First-principles data

At the HSE03+SOC level, HfV5C3N3 (space group P3m1) shows a density of states within about 0.4 eV of the Fermi energy of 0.375 states/eV per atom.

According to mBEEF, Pd4Te7Se (space group P3m1) has a density of states within about 0.4 eV of the Fermi energy of 0.435 states/eV per atom.

According to AM05, Hf2 Mn3 Ti1 V6 (space group Immm) has a density of states within about 0.4 eV of the Fermi energy of 1.056 states/eV per atom.

According to LDA, Hf1 Se9 Sn4 Te1 (space group P3m1) (keeping the HfPt4Se9Te lattice) (remark: doubtful: it relaxed to a cell whose proportions differ from the given one's by over 8%) has a density of states within about 0.4 eV of the Fermi energy of 0.297 states/eV per atom.

According to r2SCAN, C1 N1 Ti2 (space group P-3m1) has a density of states within about 0.4 eV of the Fermi energy of 0.275 states/eV per atom.

According to r2SCAN+SOC, N3 Ta2 V1 (space group P63/mmc) has a density of states within about 0.4 eV of the Fermi energy of 0.361 states/eV per atom.

According to HSE06, Pd1 Ta3 Zn2 (space group P4/mmm) has a density of states within about 0.4 eV of the Fermi energy of 0.645 states/eV per atom.

At the rev-vdW-DF2+U level, spinel MgV2O4 (space group Fd-3m) (remark: not the ground state) shows a density of states within about 0.4 eV of the Fermi energy of 0.469 states/eV per atom, a spin polarisation in the vicinity of the Fermi level of 100 % and a largest atomic spin magnetic moment of 1.893 Bohr magnetons. Experiment gives it an ordered moment of 0.47 μB (for V, the component along c, at a low temperature, by neutron diffraction, on a single crystal).